With r²SCAN+rVV10, we obtain for Sc4C2PI (P63/mmc) a total magnetic moment per atom of 0.00 μB per atom. With r2SCAN, we obtain for the (0001) surface of TlBiTe2 (R-3m) a VBM depth below vacuum of 4.29 eV. Calculations on matlockite-type LaOCl with r2SCAN yield a mean atomic volume of 19.6 Å^3/atom. As measured, LaOCl (P4/nmm) has a volume of 19.47 Å³/atom (293 K, diffraction). With RPBE, we obtain for the (210) surface of MgNiP (Pnma) a RPBE activation energy for H$_2$O dissociation from the gas phase of 0.05 eV, a RPBE activation energy for H$_2$O* dissociation of 0.66 eV, a H$_2$O dissociation TS energy (RPBE) of 0.05 eV, a non-dissociative H$_2$O adsorption energy with the RPBE functional of -0.61 eV and a final-state energy E$_{FS}$ for H$_2$O dissociation (adjacent fragments, RPBE) of -0.61 eV.